DFT results

compound & space group & case & method & remark & result & expt. \\
\hline
Ru2PtAl3 & Cmmm & (010) surface, 12.6 Å film & HSE06 hybrid DFT & doubtful: it includes the strain energy of another functional's geometry & E_surf 2.64 J/m² & - \\
Ge6 Ir4 La1 & - & (001)-oriented film, thickness t ≈ 9 Å (ordered-cell indices), Si substitution at the outermost Ge sites & DFT (PBEsol) & - & E_vac − EF 4.92 eV & - \\
copper metagermanate & C2/m, monoclinic & ultrathin sheet, 2-layer slab & EV93 & not the ground state & calculated E_gap 0.58 eV & bulk CuGeO3 (Pmma): optical gap = 3.5 eV (roughly, at an unstated temperature, from the absorption edge) \\
Si4 Ti2 V3(010) surface & P21/c, monoclinic & film thickness 9.6 Å & DFT (PBEsol) & - & E_surf 2.77 J/m² & - \\
In1 La2 O6 Sc1 & P21/c, monoclinic & Pb_In defect, 1 in every 4 substituted & evGW0@r²SCAN & - & calculated occupied-unoccupied gap 1.396 eV & - \\
MoNiCu2 & P4mm & - & MS-PBEl & - & electronic DOS in a window of about ±0.2 eV centered on the Fermi energy 0.689 states/eV per atom; Fermi velocity averaged over the Fermi surface 3.678 10⁵ m/s & - \\
Ag5 Ca6 Ir1 & Cmmm, orthorhombic & - & r²SCAN+D3(BJ)-ATM & - & volume 23.4 Å3/atom & - \\
Pd1 Rh7 & Fm-3m, cubic & Au_Pd defect, 1 in every 4 substituted & OFR2 & doubtful: it includes the strain energy of another functional's geometry & substitution energy 0.53 eV & - \\
Co6 Fe3 Ge1 Mn2 & Immm, orthorhombic & - & r2SCAN meta-GGA & - & formation energy from the elements -0.24 eV per atom & - \\
La1 Si1 Zn1 & P-6m2, hexagonal & Au_Zn defect, 1 in every 8 substituted & DFT (PBEsol) & - & substitution energy -0.56 eV & - \\
HgZn2S3 & P21 & Ag substituting for Hg, 1 in 4 & DFT-LDA & doubtful: it includes the strain energy of another functional's geometry & substitution energy 0.83 eV & - \\
HfTa2NbC4 & Pmm2 & neutral Ta vacancy (site 1 of 2), 32-atom cell, from the pure elements & r2SCAN meta-GGA & doubtful & formation energy E_f 4.96 eV & - \\